Q: What does r²SCAN give for KLaTc2O6 in Pmma?
A: The density ρ is 6.29 g/cm3 and the atomisation energy per atom is 5.75 eV per atom.

Q: What does r2SCAN+rVV10 give for Pb4Br5Cl3 in Pm?
A: The atomic volume is 27.9 A^3/atom.

Task: estimate the HSE result for MnO in I-4m2.
Answer: calculated band-gap energy 1.94 eV
Experimentally, MnO (Fm-3m) has a band gap of 4.1 eV (powder, O K-edge x-ray emission and absorption).

Task: estimate the r2SCAN+rVV10 result for PuO2(OH)2 in Pc.
Answer: net magnetization 0.29 μB per atom

Q: What does r2SCAN+rVV10 give for MnI2·2H2O in Imm2?
A: The density ρ is 3.66 g/cm3, the energy above the lowest-energy combination of other phases is 14 meV/atom and the atomisation energy per atom is 3.35 eV per atom.

Task: estimate the HSE result for CuB3As2S2 in P-4m2.
Answer: calculated band-gap energy 1.24 eV

Q: What does r²SCAN give for CoInCm2O6 in P2_1/c?
A: The bulk modulus K is 175 GPa.

Q: What does r2SCAN+rVV10 give for Cu2BeS2 in I-42d?
A: The E_form is -0.44 eV per atom.

Q: What does r²SCAN give for KNiF5 in C2/c?
A: The atomic volume is 13.5 A^3/atom.

Task: estimate the r²SCAN result for RuSiP3 in P-1.
Answer: calculated band-gap energy 1.04 eV

Q: What does r²SCAN give for Mg3Zn3N4 in I2_13?
A: The electronic dielectric permittivity εel (r2SCAN meta-GGA) is 6.26.

Task: estimate the GGA-PBE result for Heusler YAu2In.
Answer: atomic volume 21.5 A^3/atom
When it is measured, the volume is 20.47 Å³/atom (diffraction).

Task: estimate the r²SCAN result for BaCuSi3 in I4mm.
Answer: density ρ 4.89 g/cm3, energy above the lowest-energy combination of other phases 75 meV/atom, atomisation energy per atom 4.24 eV per atom and total density of states (TDOS) at EF 0.19 per eV per atom

Q: What does r2SCAN+rVV10 give for Na2PtC2 in P-3m1?
A: The E_form is -0.09 eV per atom.

Q: What does rev-vdW-DF2 give for NaAsSe2 in Cc?
A: The density ρ is 4.09 g/cm3 and the energy above the lowest-energy combination of other phases is -21 meV/atom.

Q: What does r²SCAN give for TiNi3Au2 in R3m?
A: The atomic volume is 13.7 A^3/atom.